DFT results

In experiments on LaPO4 (P21/c), the bulk modulus is 117 GPa (polycrystal). When LaPO4 (space group Cmcm) is calculated with r²SCAN, the B<sub>0</sub> is 105 GPa.
We ran r²SCAN+rVV10 on Ba4GeAs4 (space group P-43n) and found that its B<sub>0</sub> is 41 GPa.
When cubic Al1 C1 Ce3 (space group Pm-3m) is calculated with r²SCAN, the B<sub>0</sub> is 59 GPa.
We ran r²SCAN on monoclinic Mo8 Ti1 (space group C2/m) and found that its B<sub>0</sub> is 254 GPa.
When orthorhombic Cu1 Ni3 (space group Pmmm) is calculated with r²SCAN, the B<sub>0</sub> is 203 GPa.
We ran r²SCAN on tetragonal Mn2 Ni1 (space group I4<sub>1</sub>/amd) and found that its B<sub>0</sub> is 121 GPa.
When tetragonal Pt5 Ti1 Zn2 (space group I4/mmm) is calculated with r²SCAN, the B<sub>0</sub> is 223 GPa.
When triclinic Co1 Ni1 O3 (space group P-1) is calculated with r²SCAN+U, the B<sub>0</sub> is 207 GPa.